{"compound": "Sb2TiAlO6", "space_group": "Pmm2", "method": "rev-vdW-DF2", "calculated electronic band gap [eV]": 0.00}
{"compound": "Ta8C5", "space_group": "No. 166", "method": "PBE", "a [Å]": 6.251, "length of lattice vector c [Å]": 15.25, "mass density [g/cm3]": 14.55, "avg. NN distance r_NN [Å]": 2.190, "minimum distance from C to its nearest neighbors [Å]": 2.185, "longest C–X distance (X = first-shell neighbor) [Å]": 2.209}
{"compound": "face-centered cubic Nb", "method": "PBE", "mass density [g/cm3]": 8.220, "avg. NN distance r_NN [Å]": 2.983, "a [Å]": 4.219, "shortest distance between niobium and a neighbouring atom [Å]": 2.983, "experiment": "Nb (bc cubic, Im-3m): density = 8.57 g/cm³ (293 K)"}
{"compound": "VSnS2Se2", "space_group": "No. 156", "system": "biaxial ε_∥ = +1.6%, (0001) plane", "method": "LDA", "calculated electronic band gap [eV]": 0.00}
{"compound": "Ga3AlAs2Sb2", "space_group": "No. 160", "system": "biaxial ε_∥ = +1.5%, (0001) plane", "method": "MACE-MPA-0 (machine-learned potential)", "energy relative to the unstrained structure [meV per atom]": 4.060, "direction-averaged in-plane stress σ_ip (positive for tension) [GPa]": 1.575}
{"compound": "Nb2S5", "space_group": "No. 59", "method": "PBEsol", "mass density [g/cm3]": 3.046, "avg. NN distance r_NN [Å]": 2.254, "a [Å]": 4.565, "unit-cell parameter b [Å]": 14.50, "length of lattice vector c [Å]": 5.703, "mean first-shell distance ⟨R⟩ for the S site [Å]": 2.381}
{"compound": "In3GaSe3S", "system": "nanosheet, +0.75% in-plane biaxial strain", "method": "r²SCAN", "energy relative to the unstrained structure [meV per atom]": 0.941, "avg. in-plane σ_2D (tension > 0) [N/m]": 0.593}
{"compound": "Ag3Cu3SnSb", "space_group": "No. 25", "method": "PET-OMAD-S (machine-learned potential)", "Hill-averaged shear modulus G_H [GPa]": 30.46, "Young's modulus (Voigt–Reuss–Hill average) [GPa]": 82.90}
{"compound": "CuAu-ordered GaSb0.5As0.5", "system": "+2.25% [110]/[001] shear strain", "method": "PET-MAD-S 1.6 (machine-learned potential)", "energy relative to the unstrained structure [meV per atom]": 1.769, "shear stress τ [GPa]": 1.000}
{"compound": "γ-Ge3N4", "method": "PET-MAD-S 1.6 (machine-learned potential)", "remark": "without LO-TO splitting", "highest phonon wavenumber at q = 0 (without LO–TO splitting) [cm-1]": 846, "experiment": "highest zone-centre phonon = 854 cm⁻¹ (polycrystal, Raman)"}
{"compound": "SrO", "space_group": "No. 129", "method": "r²SCAN+rVV10", "remark": "doubtful: the cell is unstable against strain in DFT", "c11 [GPa]": -13.13, "c12 [GPa]": 257.2, "c13 [GPa]": -13.70, "c33 [GPa]": 85.45, "c44 [GPa]": 5.64}
{"compound": "CsCl-type AuLi", "method": "PBEsol", "cell volume per atom [A^3/atom]": 14.6}
{"compound": "PbHgSeTe", "space_group": "No. 25", "method": "PBE", "cell volume per atom [A^3/atom]": 39.0}
{"compound": "Ni5Mg4Ga", "space_group": "P4/m", "method": "PET-OMat-S (machine-learned potential)", "enthalpy of formation [eV per atom]": -0.22}
{"compound": "TiO2-II", "method": "r²SCAN", "remark": "doubtful: it includes the strain energy of another functional's geometry", "enthalpy of formation [eV per atom]": -3.34, "experiment": "TiO2 (rutile, P42/mnm): formation enthalpy = -944 kJ/mol (298 K)"}
{"compound": "Al3PAs2", "space_group": "No. 44", "system": "ε_[010] = -0.5%, uniaxial", "method": "HSE06@PBE", "calculated electronic band gap [eV]": 2.09}
{"compound": "RhCo", "space_group": "No. 187", "system": "biaxial ε_∥ = +1%, (0001) plane", "method": "MS2", "magnetization M [μB per atom]": 1.29}
{"compound": "SiSSe", "space_group": "No. 156", "method": "PBE+D3(BJ)", "mass density [g/cm3]": 3.985, "avg. NN distance r_NN [Å]": 2.375, "a [Å]": 3.375, "length of lattice vector c [Å]": 5.876, "average nearest-neighbor distance at the 6-coordinate Si site [Å]": 2.389, "experiment": "SiSSe (phase not stated): density = 2.67 g/cm³ (orthorhombic, shock-synthesised, X-ray density)"}
{"compound": "zinc-blende GaSb", "space_group": "F-43m", "method": "LDA", "cell volume per atom [A^3/atom]": 27.6}
{"compound": "MgCu2-type ScAl2", "system": "biaxial ε_∥ = +3%, (001) plane", "method": "LDA", "cell volume per atom [A^3/atom]": 18.2}
{"compound": "ordered Ge0.5Sn0.5O2", "space_group": "No. 65", "method": "MACE-MPA-0 (machine-learned potential)", "bulk modulus K [GPa]": 190}
{"compound": "Nb3MoS5Se3", "space_group": "No. 8", "method": "r²SCAN", "remark": "doubtful", "DOS near E_F (about ±0.4 eV) [states/eV per atom]": 0.565}
{"compound": "Au3In2", "space_group": "No. 164", "system": "under uniaxial strain of +1% in the [11-20] direction, other dimensions fixed", "method": "PBE", "DOS near E_F (about ±0.2 eV) [states/eV per atom]": 0.298, "energy relative to the unstrained structure [meV per atom]": 0.596, "tension-positive uniaxial stress [GPa]": 0.897}
{"compound": "Cs3Cu8Se6", "space_group": "No. 12", "system": "biaxial ε_∥ = +1%, (001) plane", "method": "PBEsol", "a [Å]": 18.98, "unit-cell parameter b [Å]": 4.016, "length of lattice vector c [Å]": 10.34, "mass density [g/cm3]": 6.160, "avg. NN distance r_NN [Å]": 2.585, "minimum distance from Cu to its nearest neighbors [Å]": 2.346, "experiment": "Cs3Cu8Se6 (C2/m): a = 19.076, b = 4.078, c = 10.449 Å (diffraction, on the paper's own axes)"}
{"compound": "PdNiSi2", "space_group": "No. 99", "method": "PBEsol", "lowest zone-center optical phonon frequency (negative if imaginary) [cm-1]": 152.9}
{"compound": "AlB3P4", "space_group": "No. 215", "system": "ε_[111] = +3%, uniaxial", "method": "HSE06", "calculated minimum direct energy gap [eV]": 1.404}
{"compound": "PbCdS2", "space_group": "P3m1", "system": "at 1 GPa", "method": "GLLB-SC", "calculated electronic band gap [eV]": 2.39}
{"compound": "4H-Ge", "space_group": "P63/mmc", "method": "r²SCAN", "c33 [GPa]": 172.2, "c44 [GPa]": 47.11, "isotropic Poisson ratio (VRH)": 0.200, "Vickers hardness predicted by an empirical model [GPa]": 8.401, "v_L (polycrystal) [km s⁻¹]": 5.302, "isotropic aggregate V_S [km s⁻¹]": 3.247, "experiment": "Ge (Fd-3m): Poisson's ratio = 0.28, longitudinal speed of sound = 5.41 km/s, transverse speed of sound = 3.1 km/s (293 K); Ge (diamond, Fd-3m): Vickers hardness = 780 kgf/mm²"}
{"compound": "ZrSi2N4", "space_group": "No. 11", "method": "PBEsol", "cell volume per atom [A^3/atom]": 12.4}
{"compound": "InB2N3", "space_group": "No. 63", "system": "external pressure of 4 GPa", "method": "rev-vdW-DF2", "mass density [g/cm3]": 4.731, "avg. NN distance r_NN [Å]": 1.524, "average nearest-neighbor distance at the 3-coordinate In site [Å]": 2.004}
{"compound": "ordered Al1.5Ga0.5S3", "space_group": "No. 146", "method": "PBEsol", "calculated electronic band gap [eV]": 1.84}
{"compound": "B6P", "space_group": "No. 166", "method": "LDA", "calculated electronic band gap [eV]": 2.45, "experiment": "band gap = 3.3 eV (boron carbide type, 300 K, indirect, E perpendicular to c, optical absorption)"}